Calculations on PdSe6Br2 [P-1] with LDA (remark: doubtful: it includes the strain energy of another functional's geometry) yield a ΔE_f of -0.19 eV/atom.
With r2SCAN, we obtain for Ag2BiSbO4 [C2] a ΔE_f of -0.86 eV/atom.
With MACE-MPA-0 (machine-learned potential), we obtain for PdPt2NiGe2 [P3m1] (-1.5% uniaxial strain along [1-100]) a cell volume per atom of 15.2 Å3/atom.
Calculations on Be4ZnTe5 [I-4m2] with PET-OMat-S+D3(BJ) (machine-learned potential) yield a cell volume per atom of 23.0 Å3/atom.
Calculations on BaIrRh2In4 [R-3m] (+1.5% biaxial strain in the (11-20) plane) with PET-OMAD-S (machine-learned potential) yield a strain energy of 3.437 meV per atom and an average in-plane stress (σ_xx + σ_yy)/2 (tensile > 0) of 1.671 GPa.
As measured, unstrained Co0.25Pt0.75 (Pm-3m) has a saturation moment per atom of 0.61 μB. Calculations on CoPt3 [Pm-3m] (+1% biaxial strain in the (110) plane) with PBEsol yield a magnetic moment of 0.75 μ_B/atom.
With PET-OMAD-S+D3(BJ) (machine-learned potential), we obtain for CdZnS2 [P3m1] (-2% biaxial strain in the (0001) plane) a strain energy of 6.187 meV per atom and an average in-plane stress (σ_xx + σ_yy)/2 (tensile > 0) of -2.402 GPa.
Calculations on In2Al2SeS3 [Cm] (Cm order with 60% unlike pairs) with r2SCAN yield a cell volume per atom of 26.2 Å3/atom.